First-principles data

Q: What does r2SCAN+D4 give for orthorhombic MgSiN2 (Pna21) (+1.6% biaxial strain in the (001) plane)?
A: The calculated band gap is 4.6 eV.
When unstrained MgSiN2 (Pna21) is measured, the band gap is 5.6 eV (X-ray emission and absorption).

Q: What does vdW-DF-C09 give for SnFBr (P4/nmm, No. 129)?
A: The calculated band gap is 1.9 eV.

Q: What does PBEsol+DMFT give for intermetallic Co$_7$Ga (Fm-3m, No. 225)?
A: The maximum long-time d-shell magnetic moment in the paramagnetic phase is 0.785 Bohr magnetons, the largest instantaneous d-electron local moment is 1.653 Bohr magnetons and the quasiparticle mass renormalization is 2.244.

Q: What does r²SCAN give for K$_5$NCl$_2$ (R-3m, No. 166)?
A: The formation enthalpy is -0.9 eV per atom.

Q: What does r²SCAN give for BeCd$_3$S$_2$Se$_2$ (R3m, No. 160) (+1% biaxial strain in (10-10), no Poisson relaxation) (remark: doubtful)?
A: The ε$_s$ is 10.

Q: What does GGA-PBEsol give for Mg4CdZnO6 (P-3m1) (-2.4% uniaxial strain along [0001])?
A: The strain energy is 5.099 meV atom⁻¹ and the stress along the uniaxial loading direction (positive for tension) is -6.515 GPa.

Task: estimate the GGA-PBEsol result for Mg$_2$SnGeN$_4$ (Pmn2$_1$, No. 31) (under uniaxial strain of -1.5% in the [100] direction) (remark: without LO-TO splitting).
Answer: highest-frequency Γ mode without LO–TO splitting 717 1/cm

Q: What does DD-PBE0 give for thortveitite-type indium disilicate (under uniaxial strain of -2% in the [001] direction) (remark: doubtful: the step to a band edge, which was taken from another method's bands, may not hold here)?
A: The calculated band gap is 6.2 eV.

Q: What does HSE give for Fe$_6$BSiGe (P-6, No. 174)?
A: The formation enthalpy is -0.1 eV per atom.

Task: estimate the SevenNet-l3i5 (machine-learned potential) result for ScTlSSe (P-6m2, No. 187).
Answer: formation enthalpy -1.3 eV per atom

Q: What does PET-MAD-S 1.6 (machine-learned potential) give for MgB$_2$C$_2$ (Pnnm, No. 58)?
A: The volume per atom is 9 Å³ per atom.

Q: What does r²SCAN give for the tin silicide SnSi$_5$ (C2/m, No. 12)?
A: The wavenumber of the lowest-lying optical phonon at the Brillouin zone centre (negative if imaginary) is 64.91 1/cm.

Q: What does r²SCAN give for GaAl$_3$PAs$_3$ (Cm, No. 8) (-1.5% biaxial strain in (010), no Poisson relaxation)?
A: The strain energy is 6.202 meV atom⁻¹ and the mean biaxial stress (tension positive) is -3.071 GPa.

Task: estimate the GGA-PBEsol result for intermetallic Ta$_3$WCo$_2$ (Fmm2, No. 42).
Answer: Debye temperature from elastic constants 339.9 K

Q: What does LAK give for Al$_3$PSb$_2$ (I-4m2, No. 119)?
A: The volume per atom is 27 Å³ per atom.

Q: What does rigid-ion Morse (force field) give for the calcium zinc oxide CaZnO$_2$ (P3$_1$21, No. 152) (remark: without LO-TO splitting)?
A: The highest-frequency Γ mode without LO–TO splitting is 710 1/cm.

Q: What does HSE give for Sr$_2$Pt$_2$Si$_5$Ge (Amm2, No. 38)?
A: The calculated band gap is 0.0 eV.

Q: What does HSE06+D3 give for AuC$_2$N$_3$ (Cmcm, No. 63) ((001) biaxial strain, ε = -2.4%)?
A: The unit-cell edge length a is 3.466 Å, the lattice constant b is 6.027 Å, the c-axis lattice parameter is 16.70 Å, the crystal density is 5.007 g/cc, the average distance from each atom to its closest neighbor is 1.312 Å and the minimum first-shell coordination distance d$_{min}$ of Au is 1.956 Å.

Q: What does DD-r2SCANH give for wurtzite AlN (P63mc)?
A: The calculated band gap is 6.6 eV.
When AlN (P63mc) is measured, the band gap is 6.0 eV (direct).

Q: What does r²SCAN give for stannite Cu$_2$HgSnS$_4$ ((001) biaxial strain, ε = -1.5%)?
A: The unit-cell edge length a is 5.504 Å, the c-axis lattice parameter is 11.15 Å, the crystal density is 5.650 g/cc, the average distance from each atom to its closest neighbor is 2.348 Å, the minimum first-shell coordination distance d$_{min}$ of S is 2.297 Å and the maximum first-shell S–neighbour separation r$_{max}$ is 2.559 Å.
In experiments on unstrained Cu2HgSnS4 (I-42m), a = 5.582, c = 10.893 Å (powder XRD). In experiments on unstrained Cu2HgSnS4 (tetragonal, I-42m), the density is 5.56 g/cm³ (directly measured, not X-ray).

Task: estimate the GW (G0W0 from r2SCAN) result for the cadmium mercury zinc sulfide CdHg$_3$ZnS$_5$ (R3m, No. 160) (under 0.5 GPa).
Answer: calculated band gap 0.7 eV

Task: estimate the WC+U result for the nickel tin fluoride NiSnF$_6$ (R-3, No. 148) (under 10 GPa).
Answer: maximum local spin moment 1.815 Bohr magnetons

Task: estimate the TASK result for K2LiSb (F-43m).
Answer: direction-averaged hole mass m$_h$ (harmonic mean) 0.654 mₑ

Task: estimate the GGA-PBEsol result for the mercury lead iodide HgPb$_2$I$_4$ (C2/m, No. 12).
Answer: polycrystalline transverse sound velocity 0.758 km s⁻¹ and Debye temperature from elastic constants 69.49 K